When the (100) surface of BaZn2AlSn in I4mm (11.5 Å film) is calculated with r²SCAN, the average nearest-neighbor distance is 2.819 Å, the separation of the film's two opposite outermost atomic planes is 9.642 Å and the separation of the closest pair of atoms is 2.577 Å.
When Sr2VO4 (I4/mmm) is measured, a = 3.835, c = 12.565 Å (tetragonal K2NiF4-type, ceramic, powder diffraction). We ran GGA-PBEsol on alpha-Sr2VO4 in I4/mmm and found that its lattice parameter along the a axis is 3.779 Å and its unit cell dimension c is 12.56 Å.
We ran DFT-LDA on Sn2Pb2SeTe3 in Cm, No. 8 (remark: doubtful: the gap is so narrow that the bands may be crossed or inverted) and found that its calculated energy gap is 0.10 eV.
When CoMgNa2F6 in R3, No. 146 is calculated with PBEsol+DMFT, the largest long-lived d-shell local moment in the paramagnetic state is 2.929 Bohr magnetons and the max. instantaneous d moment is 2.941 Bohr magnetons.
Measurements on undoped MgSiO3 (enstatite, Pbca) find a band gap of 8.8 eV (300 K, normal-incidence specular reflectance). We ran LAK on the point defect B_Si in HP-clinoenstatite magnesium metasilicate (substitution level 1/8) and found that its calculated largest spacing between adjacent energy levels near the Fermi level is 4.629 eV and its calculated HOMO-LUMO gap is 1.269 eV.
We ran GGA-PBEsol on the point defect Li_Al in B2 ruthenium aluminide (substitution level 1/16) and found that its substitution energy E_sub is 2.53 eV.
When the AlGaP2(001) surface in P2/m, No. 10 (6.5 Å slab) is calculated with TASK, the EA is 2.55 eV.
We ran r²SCAN+SOC on the (100) surface of TaPt5 in C2/m (12.6 Å film) and found that its work function is 5.20 eV.
When the IrLaAs2(11-20) surface in R-3m, No. 166 (10.2 Å slab) is calculated with r²SCAN, the DOS within ~0.2 eV of E_F is 0.425 states/eV per atom.
When GaAlY4Ca2O2 in I4/mmm, No. 139 is calculated with SevenNet-0 (machine-learned potential), the B_0 is 82 GPa.
We ran PET-MAD-S 1.6 (machine-learned potential) on Si substituting for Sb (site 3 of 4) in In3Al2AsSb4 in C2 (1 in 12) and found that its substitution energy E_sub is 1.11 eV.
When the point defect Si_Ga (next to 6 Mg and 3 Sc) in GaScMg in P31m, No. 157 (substitution level 1/9) is calculated with MS0 (remark: doubtful: it includes the strain energy of another functional's geometry), the substitution energy E_sub is 0.36 eV.
We ran r²SCAN+SOC on Zn substituting for In (next to 4 Ag and 8 Ti) in Ti4AgIn3 in Fmmm (1 in 12) (remark: doubtful: it includes the strain energy of another functional's geometry) and found that its substitution energy E_sub is 0.43 eV.
When NbPbF6 in Fm-3m, No. 225 is calculated with r²SCAN (remark: doubtful: a missing or small moment may come from starting with too little spin, or none), the DOS within ~0.2 eV of E_F is 1.894 states/eV per atom.
When Al substituting for Co in Sr2CoO2Cl2 in I4/mmm (1 in 5) is calculated with HSE12, the spin polarisation near the Fermi level is -99.99 %, the total magnetic moment per cell is 11 Bohr magnetons and the maximum site-projected spin moment is 2.480 Bohr magnetons.
When the Fe3Zr2Si(10-10) surface in P6_3/mmc, No. 194 (4.3 Å slab) is calculated with GGA-PBEsol, the DOS within ~0.2 eV of E_F is 1.163 states/eV per atom, the spin polarisation near the Fermi level is -35.87 % and the maximum site-projected spin moment is 2.180 Bohr magnetons.
We ran GGA-PBEsol on the Cu2Pt(11-20) surface in P-3m1, No. 164 (8.0 Å slab) and found that its DOS within ~0.2 eV of E_F is 0.604 states/eV per atom.
When HgCdSn4Se2Te4 in C2, No. 5 is calculated with GGA-PBEsol, the calculated energy gap is 0.00 eV.
We ran HSE on BiSb3Si6S18 in P3, No. 143 and found that its density is 2.865 g/cm3, its average nearest-neighbor distance is 2.172 Å, its lattice parameter along the a axis is 8.463 Å, its unit cell dimension c is 12.34 Å, its avg. distance from Bi to its 3 NNs is 2.576 Å and its avg. distance from Sb to its 3 NNs is 2.466 Å.
We ran HISS on the AgAu2(100) surface in Pnma, No. 62 (5.8 Å slab) and found that its DOS within ~0.2 eV of E_F is 0.243 states/eV per atom.
Experimentally, undoped IrSe2 (Pnma) has an optical gap of 1.0 eV (300 K, direct, approximate). When In substituting for Ir (site 2 of 2) in IrSe2 in Pnma (1 in 16) is calculated with HSE, the calculated largest spacing between adjacent energy levels near the Fermi level is 0.787 eV and the calculated HOMO-LUMO gap is 0.787 eV.
When the point defect V_Cd⁰ (site 2 of 2) in Cd2Ba2Sb3 in C2/m, No. 12 (28-atom cell, chemical potentials of the pure elements) is calculated with GGA-PBEsol (remark: doubtful: it relaxed to a cell whose proportions differ from the given one's by over 8%), the formation energy E_f is 1.53 eV.
When La5AgIn4 in P4/mmm is calculated with r²SCAN, the V/N is 30.3 Å^3/atom.
We ran DFT-LDA on the Cu2CaGe(10-10) surface in P6_3/mmc, No. 194 (10.7 Å slab) (remark: doubtful: it includes the strain energy of another functional's geometry) and found that its surface formation energy is 1.43 J m-2.
When the In3Hf2Mg(100) surface in Cmmm, No. 65 (6.2 Å slab) is calculated with PET-OMAD-S (machine-learned potential), the surface formation energy is 1.40 J m-2.
We ran GGA-PBEsol on a (10-10) film of Rh3MgCa2 (approximately 10 Å thick, indexed in the unit cell of the ordered structure) and found that its work function is 3.06 eV.
We ran DFT-LDA on the (311) surface of L12 MnPt3 in Pm-3m (7.0 Å film) and found that its calculated energy gap is 0.00 eV.
When the point defect Sn_P (site 1 of 2) in Cu3P2O8 in R3, No. 146 (substitution level 1/4) is calculated with HSE (remark: not the ground state; doubtful), the calculated largest spacing between adjacent energy levels near the Fermi level is 2.457 eV.
We ran GGA-PBEsol on TaHfN2 in P-3m1, No. 164 and found that its V/N is 11.2 Å^3/atom.
When AlGa3Ba in I4mm, No. 107 is calculated with GGA-PBEsol, the DOS within ~0.2 eV of E_F is 0.288 states/eV per atom, the VRH shear modulus G is 34.17 GPa, the Hill Young's modulus E_H is 84.71 GPa, the elastic modulus C11 is 82.82 GPa, the elastic modulus C12 is 34.14 GPa and the elastic modulus C13 is 40.59 GPa.
When Al3In3N5As in Cm, No. 8 is calculated with PET-OMat-S (machine-learned potential), the B_0 is 110 GPa.
When the point defect Pu_U in USbS in P4/nmm, No. 129 (substitution level 1/8) is calculated with MACE-MPA-0 (machine-learned potential), the substitution energy E_sub is -1.08 eV.